Calculated properties

crystal & space group & case & theory & remark & result & experiment \\
\hline
ordered Sc0.5In0.5N & #166 & - & DFT-PBEsol & - & formation energy per atom -0.95 eV/atom & - \\
Sr2MnO2Cl2 & #139 & [001] axis strained uniaxially by +0.8% & DFT-PBEsol & - & cell volume per atom 17.7 Å^3/atom & - \\
Cs3TlF4 & #160 & -1% isotropic strain within the (0001) plane & RS-DDH & - & calculated VBM–CBM gap 6.90 eV & - \\
Ti4GeC2S & #187 & - & DFT-PBEsol & - & formation energy per atom -1.15 eV/atom & - \\
TaCo5 & #65 & - & SCAN+rVV10 & - & magnetic moment per atom 1.10 Bohr magnetons per atom & - \\
Cs6AgAuO2 & #187 & - & DFT (r2SCAN) & - & formation energy per atom -0.77 eV/atom & - \\
MnAg2AuS4 & #121 & - & r2SCAN+rVV10 & - & DOS within ~0.2 eV of EF 0.479 states/eV per atom; spin polarization P close to the Fermi level 51.28 %; max. atomic spin moment ms 3.005 Bohr magnetons & - \\
NbWRhAl & #99 & - & PET-MAD-S 1.6 (machine-learned potential) & - & cell volume per atom 15.6 Å^3/atom & - \\
half-Heusler titanium cobalt antimonide & #216 & +1.6% isotropic strain within the (001) plane & DFT-PBEsol & without LO-TO splitting & highest optical phonon frequency at Γ 261 cm^-1 & unstrained TiCoSb (half-Heusler, F-43m): highest zone-centre phonon = 264 cm⁻¹ (300 K, Raman spectroscopy) \\
Cd2GeSiAs4 & #121 & - & DFT (r2SCAN) & - & DOS within ~0.4 eV of EF 0.176 states/eV per atom; largest normal-mode wavenumber at the simulation cell's Brillouin-zone center 382.6 cm^-1 & - \\
BeCdZn2Te4 & #115 & - & PBE0 & - & calculated Eg^dir 2.966 eV & - \\
MgZn4Se3Te2 & #8 & - & DFT (r2SCAN) & - & a 13.83 Å; cell parameter along the b axis 4.182 Å; lattice parameter c 10.24 Å; ρ_calc 5.016 g/cm3; average nearest-neighbor distance 2.503 Å; β (conventional cell) 119.6 ° & - \\
HfAlSe & #129 & - & DFT (r2SCAN) & - & cell volume per atom 19.3 Å^3/atom & - \\
HfZn3 & #123 & - & hybrid DFT (HSE06) & - & formation energy per atom -0.11 eV/atom & - \\
Pt7Al & #225 & - & DFT-PBEsol & - & calculated VBM–CBM gap 0.00 eV & - \\
Mg2SiTe4 & #121 & - & DFT-PBEsol & - & formation energy per atom -0.45 eV/atom & - \\
LaAg2Al2 & #139 & -0.75% isotropic strain within the (110) plane & DFT (LDA) & - & calculated VBM–CBM gap 0.00 eV & - \\
AgHg2InSe2S2 & #42 & - & hybrid DFT (HSE06) & - & calculated VBM–CBM gap 0.67 eV & - \\
hexagonal GST147 & - & - & B1WC & doubtful & calculated VBM–CBM gap 0.78 eV & GeSb4Te7 (amorphous): optical gap = 0.5 eV (film, optical transmission) \\
Al3BP3As & #25 & - & DFT-PBEsol & doubtful & electron effective mass 0.31 mₑ & - \\
SrCa3Te2S2 & #65 & - & r2SCANh+SOC & - & calculated Eg^dir 2.621 eV & - \\
ScVB4 & #191 & - & DFT (r2SCAN) & - & cell volume per atom 8.8 Å^3/atom & - \\
AgHg2Ga & R3m & - & hybrid DFT (HSE06) & - & cell volume per atom 20.9 Å^3/atom & - \\
Al2BP2As & #156 & - & DFT (r2SCAN) & - & electron effective mass 0.35 mₑ & - \\